With DFT-LDA, we obtain for TaW2ReS8 (P2/m) (remark: doubtful: it includes the strain energy of another functional's geometry) a formation energy of -0.77 eV per atom.
Calculations on Sn3As4 (P-43m) with HSE06 hybrid DFT yield a computed smallest direct gap of 1.165 eV.
With GGA-PBEsol, we obtain for HfSnO4 (P4/mmm) a density of 9.261 g/cm³, a mean distance to the nearest neighbour of 2.187 Å, a lattice constant a of 3.578 Å, a lattice constant c of 5.059 Å and a mean distance from the Sn site to its 8 nearest neighbours of 2.197 Å.
With GGA-PBE, we obtain for a two-dimensional (2D) nanosheet of PdPtSe2S2 (uniaxial Δa/a_0 = +2.25%, with a the shortest lattice vector) an ionization potential of 5.37 eV.
With PBE+U, we obtain for Na4PdCrO5 (Cmcm) a lattice constant a of 9.566 Å, a lattice constant b of 5.829 Å and a lattice constant c of 10.47 Å.
Calculations on Sc4AlN5 (Immm) with HSE03 yield a computed band gap of 1.07 eV.
Calculations on InGaO3 (R32) with GGA-PBEsol yield a volume of 11.2 Å³ per atom. Experiment gives InGaO3 (P63/mmc) a volume of 11.42 Å³/atom (diffraction).
Calculations on HoB2 (P6/mmm) with r2SCAN meta-GGA yield a mean Fermi velocity of 5.830 10⁵ m/s and a largest spin moment on one atom of 3.965 μB.